Calculated properties

r2SCANh run on tetragonal CdZn3Si4As8 (P-4, No. 81) finished: clamped-ion dielectric permittivity ε(∞) = 10.33, min. optical phonon freq. (Γ point) = 58 cm⁻¹, wavenumber of the highest vibrational mode at the Brillouin zone center with TO–LO splitting = 424 cm⁻¹
HSE run on orthorhombic Na6WNiAs4 (I222, No. 23) finished: theoretical energy gap = 0.6 eV
r²SCAN run on trigonal Sc2MoC3 (P-3m1, No. 164) finished: volume per atom = 12 Å³ per atom
r²SCAN run on Heusler Co2MnGa (Fm-3m) finished: maximum local magnetic moment = 2.95 μ_B, saturation magnetization = 1.12 T, Fermi-level spin polarization magnitude = 20 %, magnetic energy difference ΔE = E_other − EFM (lowest-energy other order) = 25 meV per magnetic atom; vs lab value: ordered moment = 3 μB (L21, for Mn), saturation moment per atom = 1.012 μB (L21 full Heusler (Cu2MnAl type), magnetometry)